Simulation summary

| Compound | Symmetry | System | expt. | Theory | Remark | Result |
|---|---|---|---|---|---|---|
| Ga5ScAs | Cm, #8 | - | - | r²SCAN | - | ΔE_f -0.40 eV per atom |
| Ga3LaO3 | Pc, #7 | - | - | r²SCAN | - | volumetric mass density 6.65 g/cm^3; formation energy with respect to competing phases 70 meV per atom; cohesive energy 5.04 eV per atom; total DOS at the Fermi energy 0.09 per eV per atom |
| SnBe2Ag2S5 | P1, #1 | - | - | r²SCAN+rVV10 | - | calculated E_g 1.54 eV |
| RbF | Cmcm | (010) surface | - | r²SCAN | perhaps lowered by a distortion | surface energy per unit area 0.26 J m-2 |
| Ga3Ca3As4 | P21/m, #11 | - | - | r²SCAN | - | ΔE_f -0.93 eV per atom |
| Cr3Ga | Pm-3n | j: 0.73, double counting: fixed, bands: pbesol, kelvin: 600 | - | PBEsol+DMFT at 600 K with J = 0.73 eV and a fixed double counting | - | magnetic-ion character at the poorer band edge in DMFT, set to 0 if gapless or if a wide band determines the gap 0.00 % |
| NiCo3Fe4 | Im-3m, #229 | double counting: fixed, bands: r2scan, kelvin: 600 | - | r²SCAN+DMFT at 600 K with a fixed double counting, paramagnetic | - | DMFT spectral gap in the paramagnetic state 0.0 eV; largest dynamically screened local magnetic moment along a single axis in the paramagnetic phase (DMFT) 2.38 μB; largest equal-time local moment along one axis in DMFT 2.65 μB |
| HfZn3O5 | Pca21, #29 | - | - | r²SCAN | - | volumetric mass density 7.32 g/cm^3; formation energy with respect to competing phases 37 meV per atom; cohesive energy 5.10 eV per atom |
| Magnéli phase V4O7 | - | - | - | r²SCAN+U | - | shear modulus μ 92 GPa; Young's modulus (Y) 243 GPa |
| Al4As2Se3 | Cmc21, #36 | - | - | r²SCAN+rVV10 | - | total magnetic moment per atom 0.00 Bohr magnetons per atom |
| Ta4HgO11 | Ima2, #46 | - | - | r²SCANh | - | ΔE_f -2.77 eV per atom |
| Fe2O3 | C2/m, #12 | - | Fe2O3 (haematite, R-3c): formation enthalpy = -824.2 kJ/mol (298.15 K) | r²SCAN+U+rVV10 | - | ΔE_f -1.54 eV per atom |
| B3NO6 | C2 | - | - | r²SCAN | - | V/N 17.9 Å^3/atom |
| BiCaSiO4Cl | P2/c, #13 | - | - | r²SCAN+rVV10 | - | volumetric mass density 5.26 g/cm^3; formation energy with respect to competing phases 57 meV per atom; cohesive energy 5.37 eV per atom |
| Ti4MnIn2Ga | Pmmm | - | - | r²SCAN | - | maximum local moment m_max 3.63 μB; magnetization 0.00 T; absolute spin polarisation at the Fermi level 0.00 %; FM stabilisation energy against the most favourable competing order -21 meV per magnetic atom |
| AgInZrTe4 | C2 | - | - | r²SCAN+rVV10 | - | volumetric mass density 6.05 g/cm^3; formation energy with respect to competing phases 144 meV per atom; cohesive energy 3.61 eV per atom; total DOS at the Fermi energy 0.05 per eV per atom |
| IrMgAs2Se6 | P-31m, #162 | - | - | r²SCAN+rVV10 | - | ΔE_f -0.36 eV per atom |
| In3ScN4 | P63mc, #186 | (10-12) face | - | r²SCAN | may be polar | surface energy per unit area 1.77 J m-2 |
| Sr2LaSi | C2/c | - | - | r²SCAN | - | V/N 39.9 Å^3/atom |
| La2O8N4 | C2/m, #12 | - | - | r²SCAN+U | - | volumetric mass density 3.71 g/cm^3 |
| B3 AlP | - | - | density = 2.4 g/cm³ (cubic, 300 K), cohesive energy = 198 kcal/mol (zincblende) | r²SCAN+rVV10 | - | volumetric mass density 2.35 g/cm^3; formation energy with respect to competing phases -561 meV per atom; cohesive energy 4.37 eV per atom |
| 1T-VSe2 | P-3m1 | (0001) surface | - | r²SCAN+rVV10 | - | surface energy per unit area 0.19 J m-2 |
| La3Nb2Ge2 | Pbcm | - | - | r²SCAN | - | ΔE_f -0.27 eV per atom |
| Ba5B29O4 | P21/c, #14 | - | - | r²SCAN | - | volumetric mass density 4.32 g/cm^3; formation energy with respect to competing phases 9 meV per atom; cohesive energy 6.20 eV per atom |
| ZnO | I4/mcm, #140 | - | ZnO (P63mc): volume = 11.90 Å³/atom (298 K, diffraction) | r²SCAN | - | V/N 12.7 Å^3/atom |
| MgMoCo | P4mm | - | - | r²SCAN | - | V/N 16.2 Å^3/atom |
| ZnMn2Ba2As2Te2 | P-4m2, #115 | - | - | r²SCAN+rVV10 | - | V/N 27.1 Å^3/atom |
| Cu4Li22O13 | C2/m, #12 | - | - | HSE06 | - | calculated E_g 3.33 eV |
| Cd2HgO3 | R-3m, #166 | - | - | GW (G₀W₀@HSE06) | - | calculated E_g 1.72 eV |
| Bi4PoTe4Se | R3m, #160 | - | - | rev-vdW-DF2 | - | V/N 34.2 Å^3/atom |
| Bi3Sn2Cu | P3m1, #156 | - | - | r²SCAN+rVV10 | - | total magnetic moment per atom 0.00 Bohr magnetons per atom |
| MnFr4Cl6 | R-3c, #167 | (10-11) face, non-spin-polarized | - | r²SCAN+U+rVV10 | - | surface energy per unit area 0.27 J m-2 |